Computed values

H6 Mn1 Y2 (space group Fm-3m, cubic); r²SCAN; E_f: -0.6 eV per atom
wolframite-type ScTaO₄, temperature: 300; GGA-PBEsol; PBEsol phonon thermal conductivity in the c direction at 300 K from the Boltzmann transport equation: 10.72 W/(m K)
Br2 Ca1 Na2 Te1 (space group I4/mmm, tetragonal); r2SCAN+rVV10 with independent particles and HSE06's gap; IPA optical dielectric constant: 3.83; constringence: 14.5; polarization anisotropy of the absorption onset: 1.18 eV; photovoltaic efficiency limit for an absorber thickness of 500 nm: 2.8 %; optical absorption coefficient α at 589 nm: 0.00 per μm
K1 S2 Tl1 (space group I-42d, tetragonal); HSE; E_f: -0.7 eV per atom
Ca1 F6 Ti1 (space group R-3, rhombohedral); r²SCAN; volume per atom: 16 A^3/atom [expt.: Ca1 F6 Ti1 (R-3m): volume = 16.99 Å³/atom (diffraction)]
Ga1 Ir3 Si1 Y1 (space group Pmma, orthorhombic); r²SCAN; E_f: -0.9 eV per atom
Sr-celsian (SrAl₂Si₂O₈) (space group C2/c, monoclinic); r2SCAN+rVV10; calculated density: 3.10 g/cc; energy relative to competing phases: 9 meV atom⁻¹; E_coh per atom: 6.51 eV per atom [expt.: density = 3.08 g/cm³ (monocelsian)]
F2 Mg2 O4 Te1 (space group C2/m, monoclinic); r²SCAN; calculated density: 4.41 g/cc; energy relative to competing phases: 51 meV atom⁻¹; E_coh per atom: 4.50 eV per atom
O2 Sb1 Sc2 (space group I4/mmm, tetragonal); r2SCAN+rVV10, from the optical spectrum; Drude plasma frequency: 5.30 eV
Be1 O3 Ti1 (space group Cmcm, orthorhombic); HSE (remark: without LO-TO splitting); highest optical phonon frequency at Γ: 1034 cm-1
CaTl5PbH (space group P4/nmm); r2SCAN+rVV10, from the Fermi surface; average plasma frequency ωp: 4.76 eV
Au1 P1 Si1 (space group R3m, rhombohedral); HSE; static dielectric constant ε0: 12
rhombohedral Sb₂Te₃, temperature: 600, doping: 20; scattering in proportion to the density of states in r2SCAN with spin-orbit coupling; thermopower at 600 K for electron doping of 10²⁰ cm⁻³ in the DOS scattering model: -60 μV/K; S (p = 10²⁰ cm⁻³, T = 600 K, τ⁻¹ ∝ DOS): 97 μV/K
BaHgO2 (space group R-3m); r2SCANh; E_f: -1.8 eV per atom
C4 Sc3 Zn1 (space group Immm, orthorhombic), wavelength: 633, thickness: 10; GGA-PBE; lowest principal plasma energy: 2.63 eV; reflectance at 633 nm: 42 %; plasmonic FOM (−Re ε/Im ε) at 633 nm: 0.00; L*: 71; a* (CIE 1976 L*a*b*): 0.00; b* value: 6
I1 N9 Rb4 (space group P4/mbm, tetragonal); r2SCAN+rVV10; volume per atom: 21 A^3/atom
NiTeO4 (space group Cmmm); r2SCAN+rVV10; E_f: -1.2 eV per atom
As3 Cd4 Rb1 (space group P4/mmm, tetragonal); r2SCAN+rVV10 with independent particles and r2SCAN+rVV10's gap; IPA optical dielectric constant: 13.13; polarization anisotropy of the absorption onset: 0.23 eV
P1 Sb1 Se3 (space group P3, trigonal); r²SCAN; calculated density: 4.59 g/cc; energy relative to competing phases: 93 meV atom⁻¹; E_coh per atom: 2.81 eV per atom
Mg2 Mn1 N1 Sb1 (space group P4/mmm, tetragonal); r2SCAN, averaged at 300 K; direction-averaged hole mass: 0.48 m_e
CaPd2Al2 (space group I4/mmm), wavelength: 633, thickness: 10; PBEsol, from the optical spectrum; Drude plasma frequency: 5.82 eV
LaPdAs (space group P63/mmc); r²SCAN; calculated Eg: 0.0 eV
As1 In3 S1 Se2 (space group R3m, rhombohedral); r2SCAN+rVV10; volume per atom: 27 A^3/atom
Li2LaAl4 (space group R-3m); GGA-PBEsol; net magnetic moment μ: 0.0 Bohr magnetons per atom
orthorhombic CsAgCl₂; r²SCAN; static dielectric constant ε0: 8
Ag1 Au1 Cl4 (space group I-4, tetragonal); optB86b-vdW; net magnetic moment μ: 0.0 Bohr magnetons per atom
As2 La1 (space group P1, triclinic); r²SCAN; ion-clamped dielectric constant (r²SCAN): 16.87
Ca2 Hf1 S4 (space group Cmmm, orthorhombic), carriers: electrons; derived from a calculation of masses (PBEsol's bands fitted to HSE06's, without spin-orbit coupling); limited electron density-of-states effective mass (HSE06): 0.73 m_e
H4 Na2 Sc1 (space group R-3m, rhombohedral); r2SCAN+rVV10; net magnetic moment μ: 0.0 Bohr magnetons per atom
Cd1 In2 S4 (space group P-3m1, trigonal); r²SCAN; calculated density: 4.42 g/cc; energy relative to competing phases: 68 meV atom⁻¹; E_coh per atom: 3.27 eV per atom [expt.: Cd1 In2 S4 (spinel, Fd-3m): density = 4.93 g/cm³]
Bi1 Cs1 F6 Rb2 (space group Pmmm, orthorhombic); HSE; volume per atom: 21 A^3/atom
Na3Hg6Sn4F23 (space group C2); HSE; calculated Eg: 3.2 eV